Computed values

| Compound | Space group | System | Method | Remark | Result | lab value |
|---|---|---|---|---|---|---|
| Heusler NbCo2Al | Fm-3m | +3% shear strain between [001] and [110] | LDA | - | DOS near EF (about ±0.2 eV) 0.748 states/eV per atom; Fermi velocity averaged over the Fermi surface 2.225 10⁵ m/s; spin polarization near EF 2.04 %; largest on-site spin moment 0.841 Bohr magnetons | unstrained NbCo2Al (Fm-3m): ordered moment = 0.67 μB (for Co) |
| Pt₃Pd₃Ag₃In₂Ga | #35 | - | r2SCAN | without LO-TO splitting | highest optical phonon frequency at Γ 197 cm-1 | - |